First-principles data

Task: estimate the SevenNet-l3i5 (machine-learned potential) result for InAlO3 (R3c).
Answer: volume 11 Å³ per atom

Task: estimate the DFT-PBE result for a neutral vacant silicon site (Va_Si) (site 2 of 3) in Sn2CSi5 (Cmm2) (pure-element reservoirs, 32-atom supercell) (remark: doubtful: it includes the strain energy of another functional's geometry).
Answer: formation energy 0.6 eV

Task: estimate the DFT-PBE result for the (11-20) surface plane of Si3GeSn2 (P3m1) (6.3 Å thick hydrogen-passivated film).
Answer: surface energy relative to the bulk and H2 molecules 0.207 J/m²

Task: estimate the r2SCAN+D3(BJ)-ATM result for cadmium substituting for aluminum (Cd_Al) (site 2 of 4) in ordered AlSe0.75S0.25 (P3m1) (1 in every 16 substituted) (remark: doubtful: the moment doesn't fit the electron count, so bands are partly filled on this k-mesh).
Answer: net spin moment of the cell 0.778 μB and largest spin moment on one atom 0.038 μB

Q: What does DFT-PBE give for CoRh (P4/mmm)?
A: The net magnetic moment is 0.9 μB per atom.

Q: What does PET-OMat-S+D3(BJ) (machine-learned potential) give for antimony substituting for selenium (Sb_Se) (site 3 of 3) in ordered MoS0.5Se1.5 (P3m1) (1 in every 12 substituted)?
A: The substitution energy is 1.5 eV.

Q: What does MACE-MPA-0 (machine-learned potential) give for a neutral carbon-on-sulfur antisite defect (C_S) in Zr2CS MAX phase (pure-element reservoirs, 32-atom supercell)?
A: The formation energy is 3.4 eV.

In the lab, bulk PbS0.5Se0.5 (alloy, Fm-3m) shows a band gap of 0.33 eV (300 K).
Q: What does DFT-PBEsol give for the (100) surface plane of ordered PbS0.5Se0.5 (P4/nmm) (8.6-Å-thick slab)?
A: The calculated band gap is 1.0 eV.

Q: What does DFT (LDA) give for Ga substituting for Sn in α-SnO (P4/nmm) (1 in 16)?
A: The density of states within about 0.4 eV of the Fermi level is 0.099 states/eV per atom.

In experiments on LiNbO3 (R3c), the C44 is 60 GPa (trigonal, 298 K), the Poisson's ratio is 0.258 (trigonal, single crystal, 293 K, Hill average of single-crystal constants, adiabatic, resonance), the longitudinal speed of sound is 7.4 km/s, the transverse speed of sound is 3.57 km/s and the Debye temperature is 560 K (calorimetric, approximate; same value from elastic constants).
Q: What does DFT-PBEsol give for ferroelectric LiNbO3?
A: The elastic constant C44 is 59.55 GPa, the Poisson's ratio (Hill average) is 0.260, the longitudinal speed of sound in a polycrystal is 6.648 km/s, the transverse speed of sound in a polycrystal is 3.784 km/s and the elastic Debye temperature is 570.2 K.

Q: What does DFT-PBE give for the (11-20) surface plane of PdZn (R-3m) (4.2-Å-thick slab)?
A: The density of states within about 0.2 eV of the Fermi level is 0.402 states/eV per atom.

Q: What does BLYP give for nickel substituting for iron (Ni_Fe) in γ-NaFeO2 (1 in every 8 substituted) (remark: doubtful: it includes the strain energy of another functional's geometry)?
A: The substitution energy is 2.1 eV.

Q: What does DFT-PBE give for a neutral iridium-on-indium antisite defect (Ir_In) (11-fold site) in LaIrIn5 (P4/mmm) (28-atom host supercell)?
A: The density of states within about 0.4 eV of the Fermi level is 0.444 states/eV per atom.

Task: estimate the DFT-PBEsol result for the (11-20) surface plane of AgBiAsI (R3m) (12.5-Å-thick slab) (remark: doubtful: the cells may differ in a second way, such as a distortion that only some of them made, so their differences needn't come from the stated change).
Answer: ionization potential 5.0 eV

In experiments on undoped Zn2TiO4 (cubic inverse spinel, Fd-3m), the optical gap is 3.44 eV (direct Tauc plot, phase assigned within multiphase powder, diffuse reflectance Tauc plot).
Q: What does DFT (LDA) give for Zr substituting for Ti in Zn2TiO4 (P4322) (1 in 4)?
A: The calculated widest gap near the Fermi level is 2.322 eV and the calculated gap between filled and empty levels is 2.322 eV.

Task: estimate the DFT-PBEsol result for the (11-20) surface plane of Ga2Al3As3Sb2 (R3m) (8.3-Å-thick slab).
Answer: calculated smallest direct gap 1.171 eV

Q: What does hybrid DFT (HSE06) give for the (11-20) surface plane of ScCuS2 (P3m1) (3.8-Å-thick slab)?
A: The electron affinity is 3.3 eV.

Q: What does PET-OMAD-S (machine-learned potential) give for the (10-10) surface plane of hexagonal Na3Bi (P63/mmc) (14.0-Å-thick slab)?
A: The surface energy is 0.6 J/m².

Q: What does DFT-PBE give for the (0001) surface plane of hcp Cd (P63/mmc) (5.6-Å-thick slab)?
A: The density of states within about 0.2 eV of the Fermi level is 0.322 states/eV per atom.

Q: What does DFT-PBEsol give for the (10-10) surface plane of ordered Ta0.5Nb0.5N (P-3m1) (10.0-Å-thick slab)?
A: The work function is 4.3 eV.

Q: What does PET-OMat-S (machine-learned potential) give for LiAg (P4/mmm) (remark: doubtful: the cell and its end members may not have kept one structure)?
A: The energy of mixing from Li and Ag in the Fm-3m structure is -229.6 meV/atom.

Task: estimate the HSE03 result for O2-LiCoO2 (P63mc).
Answer: calculated smallest direct gap 3.952 eV

Task: estimate the DFT-PBE result for antimony substituting for magnesium (Sb_Mg) in β-Mg2Si (1 in every 32 substituted) (remark: doubtful: it includes the strain energy of another functional's geometry).
Answer: substitution energy 1.5 eV

Q: What does DFT-PBEsol give for ordered In0.5Al0.5P (Cm)?
A: The shortest distance between two atoms is 2.354 Å.